Hg2GeF6 in P-1, triclinic by r²SCAN -> Fröhlich polaron mass for electrons 3.386 m_0, Fröhlich polaron coupling constant α_e of conduction-band electrons 5.19, Fröhlich polaron binding energy for electrons 162.8 meV, Fröhlich hole–LO-phonon coupling constant α 8.00, average LO phonon energy 30 meV, clamped-ion dielectric constant ε_∞ for polaron modeling 2.84
Y2ZrO5 in P-1, triclinic by LDA (remark: without LO-TO splitting) -> highest phonon wavenumber at q = 0 (without LO–TO splitting) 721 cm-1
Pd5InSi in P4/mmm, tetragonal by r²SCAN -> ρ(300 K) for 8 nm × 8 nm wire from r2SCAN 20.4 uOhm cm
ErCoSi2 in Cmcm, orthorhombic by the free ion's multiplets -> free-ion μ_eff of the f ion at room temperature 9.6 μ_B
silver tetraiodomercurate (Ag2HgI4) in P-42m, tetragonal by r²SCAN+rVV10 -> theoretical density 5.98 g/cm³, decomposition energy (negative if stable) 9 meV atom⁻¹, E_coh per atom 2.13 eV atom⁻¹ [experimental value: Ag2HgI4 (I-4): density 6.02 g/cm³]
sodium trifluoroberyllate (NaBeF3) in I-4, tetragonal by r²SCAN+rVV10 -> formation energy per atom -3.30 eV atom⁻¹
barium fluoride (BaF2) in P-62m, hexagonal by r²SCAN (remark: without LO-TO splitting) -> highest phonon wavenumber at q = 0 (without LO–TO splitting) 348 cm-1 [experimental value: BaF2 (fluorite, Fm-3m): highest zone-centre phonon 240.9 cm⁻¹ (single crystal, 300 K, Raman spectroscopy)]
CaAlSi3 in P3m1, trigonal by r²SCAN -> width of the photon-energy range with indefinite permittivity 0.36 eV, CIELAB chroma 3, lightness index L* 73, CIELAB a* 2, b* component in CIE L*a*b* color space -2, lowest of the three principal plasma energies 2.09 eV
URe3C in Pm-3m, (111) surface by r²SCAN -> workfunction 4.82 eV
Ag(NH3)Br in P21/m, monoclinic by r²SCAN+D4 -> formation energy per atom -0.42 eV atom⁻¹
DyTl in Pm-3m by r²SCAN (remark: 4f moments left out) -> net magnetic moment μ 0.00 μB per atom
In3Si2H2S3 in P21/m, monoclinic by r²SCAN+rVV10 -> theoretical density 3.67 g/cm³, decomposition energy (negative if stable) 40 meV atom⁻¹, E_coh per atom 3.53 eV atom⁻¹
Sr2Ca2Hg in I4/mmm, tetragonal by r²SCAN -> middle principal plasma frequency normalised by the highest 0.87
SrAsH in R3m, rhombohedral by r²SCAN with independent particles and r²SCAN's gap -> electronic contribution to the relative permittivity at the independent-particle level 6.61, spread in the absorption edge across light polarizations 0.09 eV
Tl2BaW2O8 in R-3m, rhombohedral by r²SCAN -> maximum eigenvalue of the hole effective-mass tensor 2.54 m_0, VB1–VB2 splitting at the VBM 0.77 eV, closest approach in energy of the next band to the lowest conduction band in the vicinity of the CBM 0.23 eV, minimum VB1–VB2 splitting over states near the VBM 0.51 eV
Mg3AuGa5 in P-62m, hexagonal by r²SCAN, for the best-conducting or the mean polarisation -> ħω_p of the lowest plasmon (most conductive polarisation or polarisation average) 14.07 eV